Simulation summary

| Compound | Space group | Case | Method | Remark | Result | observed |
|---|---|---|---|---|---|---|
| TlNi₃O₆(100) slab | C2/m | 9.4 Å film | HSE | - | largest spin moment on one atom 1.009 μB | - |
| AuCu₂In₄ | C2/m | - | PET-MAD-S 1.6 (machine-learned potential) | - | volume 21 Å³ per atom | - |
| Rb₂SnZn₂Te₄(010) slab | C2/m | 6.7 Å film | GGA-PBEsol | - | surface energy 0.3 J/m² | - |
| GaBAs₂ | P3m1 | neutral arsenic vacancy defect (next to 1 B and 3 Ga), 36-atom cell | LDA | doubtful | net spin moment of the cell 0.250 μB; largest spin moment on one atom 0.229 μB | - |
| AgCuSnTe3 | P21/m | neutral Cu-on-Te antisite (next to 3 Ag, 2 Sn and 1 Te), 24-atom cell, from the pure elements | r²SCAN | doubtful: the cells may differ in a second way, such as a distortion that only some of them made, so their differences needn't come from the stated change | formation energy 1.0 eV | - |
| K₂LiGaAs₂(110) slab | Cmce | 9.6 Å film | GAM | - | electron affinity 2.3 eV | - |
| CsH₄MnO₂F₄ | C2/c | neutral hydrogen vacancy defect (site 2 of 2), 24-atom cell | PBEsol+DMFT | - | largest lasting moment of a d shell in the paramagnet 3.903 μB; largest instantaneous moment of a d shell 3.958 μB | - |
| Ca₂FeN₂(001) slab | C2/m | 5.6 Å film | GGA-PBEsol | not the ground state | surface energy 1.2 J/m² | - |
| Ti₃IrPdIn₃ | P6̄ | manganese on the titanium site, 1 in 9 | vdW-DF2 | - | density of states within about 0.4 eV of the Fermi level 0.784 states/eV per atom; spin polarisation near the Fermi level 0.91 %; net spin moment of the cell 3.979 μB; largest spin moment on one atom 3.498 μB | - |
| Y3TaO7 | Cmcm | Hf substituting for Ta, 1 in 4 | HLE16 | doubtful: the moment doesn't fit the electron count, so bands are partly filled on this k-mesh | net spin moment of the cell 0.707 μB; largest spin moment on one atom 0.161 μB | - |
| Sr2SnO4 | Pbam | - | evGW@r²SCAN | - | calculated widest gap near the Fermi level 4.705 eV; calculated gap between filled and empty levels 4.705 eV | Sr2SnO4 (Cmce): optical gap 4.6 eV (roughly, at an unstated temperature, by optical absorption) |
| K₂Ni₄Te₃Se | Amm2 | - | GGA-PBEsol | - | calculated band gap 0.0 eV | - |